At the GGA-PBE level, the (11-20) surface plane of ZrHf (P-6m2) (6.4 Å slab) shows an electron work function of 3.13 eV.
According to GGA-PBEsol, the (001) surface of Ti3O5 (Cmcm) (5.0 Å film) has a calculated energy band gap of 0.77 eV. When bulk Ti3O5 (C2/m) is measured, the band gap is 0.3 eV (single crystal, 295 K, onset of optical conductivity from polarized reflectivity).
At the PET-MAD-S 1.6 (machine-learned potential) level, Pb substituting for Al (site 1 of 2) in Al4C3 (C2/m) (under +1.2% of biaxial strain in the (11-20) plane, 1 in 16) shows an energy of substitution of 4.73 eV.
At the GGA-PBEsol level, CuAg2Co (Ama2) shows a magnetic moment of 0.35 Bohr magnetons per atom.
According to GGA-PBE, MoSiC2 (P-4m2) (remark: doubtful: the cell and its end members may not have kept one structure) has an enthalpy of mixing ΔH_mix from the F-43m end members SiC and MoC of 323.3 meV per atom.
According to r²SCAN, Al3CoRu2 (Cmmm) has a cell volume per atom of 12.7 Å^3/atom.
At the DFT-LDA level, Zn3MgO4 (P3m1) shows a calculated widest DOS gap near the Fermi level EF of 1.111 eV and a calculated energy of the lowest unoccupied state relative to the highest occupied state of 1.111 eV. Experimentally, Mg0.25Zn0.75O (alloy, wurtzite, P63mc) has a band gap of 3.8 eV (film, 300 K, optical absorption).
According to PET-OMAD-S+D3(BJ) (machine-learned potential), a two-dimensional (2D) nanosheet of BiSbSe3 (R3m) (1-layer) has a formation enthalpy of -0.20 eV atom⁻¹.
According to DFT-LDA, Bi at the Hf position in TiHfMn2O6 (R3) (substituted fraction x = 1/4) has an a of 5.145 Å, a unit-cell edge length c of 13.98 Å, a doped-site bond distance d_avg, averaged over the 6 nearest neighbours of 2.308 Å and a ΔV/V (per-atom volumes) of 0.923 %.
At the r²SCAN level, Pb4TeS2Se (Pmmm) shows a formation enthalpy of -0.59 eV atom⁻¹.
According to GGA-PBEsol, O at the C position in Nb3CN2 (P-6m2) (substituted fraction x = 1/4) has an a of 2.953 Å, a unit-cell edge length c of 8.569 Å, a doped-site bond distance d_avg, averaged over the 6 nearest neighbours of 2.243 Å and a ΔV/V (per-atom volumes) of -0.432 %.
According to GGA-PBE, AuCoAs2S2 (P21) (remark: without LO-TO splitting) has a top zone-centre optical mode of 303 cm-1.